## AlNi₆Zr in P4/mmm, under 16 GPa
HISS results
remark: without LO-TO splitting
highest optical phonon frequency at Γ: 375 1/cm

## Ta7Mo in P4/mmm
PBEsol results
remark: without LO-TO splitting
highest optical phonon frequency at Γ: 202 1/cm

## ordered In₀.₅Al₀.₅P₀.₅As₀.₅ in P222₁
r2SCAN results
remark: without LO-TO splitting
highest optical phonon frequency at Γ: 393 1/cm

## Ag₂Hf₃Pd in P4/mmm
PET-OMat-S (machine-learned potential) results
remark: doubtful: it relaxed to a cell whose proportions differ from the given one's by over 8%; without LO-TO splitting
highest optical phonon frequency at Γ: 125 1/cm

## ordered Sn₀.₃₇₅Ge₀.₆₂₅ in Cm
PBEsol results
remark: without LO-TO splitting
highest optical phonon frequency at Γ: 256 1/cm

## SiSSe in Ima2
rVV10 results
remark: doubtful: it relaxed to a cell whose proportions differ from the given one's by over 8%; without LO-TO splitting
highest optical phonon frequency at Γ: 550 1/cm

## 10H-CSi in P3m1, (101̄0) biaxial strain, ε = +0.5%
r2SCAN results
remark: without LO-TO splitting
highest optical phonon frequency at Γ: 954 1/cm
experimental value: unstrained CSi (3-layer polytype, F-43m): highest zone-centre phonon = 795 cm⁻¹ (Raman)

## Nb4ZnGaC2 in P-6m2
SevenNet-0 (machine-learned potential) results
remark: without LO-TO splitting
highest optical phonon frequency at Γ: 607 1/cm

## CsScS2 in P63/mmc, at 1.5 GPa
r2SCAN+D3(BJ)-ATM results
remark: without LO-TO splitting
highest optical phonon frequency at Γ: 377 1/cm

## Y2InBiO7 in Ama2
PBEsol results
remark: without LO-TO splitting
highest optical phonon frequency at Γ: 692 1/cm

## CrMoV₂ in Fm3̄m
r2SCAN results
remark: without LO-TO splitting
highest optical phonon frequency at Γ: 307 1/cm

## NiSn₂ in Fm3̄m
HISS results
remark: without LO-TO splitting
highest optical phonon frequency at Γ: 173 1/cm

## Pt₃Ta in Pm3̄m
WC results
remark: without LO-TO splitting
highest optical phonon frequency at Γ: 161 1/cm

## AlAuTi in P6̄m2
r2SCAN results
remark: without LO-TO splitting
highest optical phonon frequency at Γ: 342 1/cm

## MgGaNO in Pca21
PBEsol results
remark: without LO-TO splitting
highest optical phonon frequency at Γ: 689 1/cm

## AlBi₇Ga₆ in R3m
PBEsol results
remark: without LO-TO splitting
highest optical phonon frequency at Γ: 282 1/cm

## GeRh₂Zn in P4/mmm
PBEsol results
remark: without LO-TO splitting
highest optical phonon frequency at Γ: 235 1/cm

## LaZrPt2Ge2 in P-3m1
HSE06 results
remark: without LO-TO splitting
highest optical phonon frequency at Γ: 222 1/cm

## InNiSn in Ima2
PET-OMat-S (machine-learned potential) results
remark: without LO-TO splitting
highest optical phonon frequency at Γ: 181 1/cm

## L12 GeNi₃ in Pm3̄m
rev-vdW-DF2 results
remark: without LO-TO splitting
highest optical phonon frequency at Γ: 290 1/cm

## Cs₂HgSe₄Si in I4̄2m
PET-OMat-S (machine-learned potential) results
remark: without LO-TO splitting
highest optical phonon frequency at Γ: 382 1/cm

## Hf₄P in Pm3̄m
PBEsol results
remark: without LO-TO splitting
highest optical phonon frequency at Γ: 506 1/cm

## Mg₄PdSn in I422, fixed Mg₄PdAl cell
r2SCAN results
remark: without LO-TO splitting
highest optical phonon frequency at Γ: 293 1/cm

## Sn3GeO8 in C2/m
r2SCAN results
remark: without LO-TO splitting
highest optical phonon frequency at Γ: 784 1/cm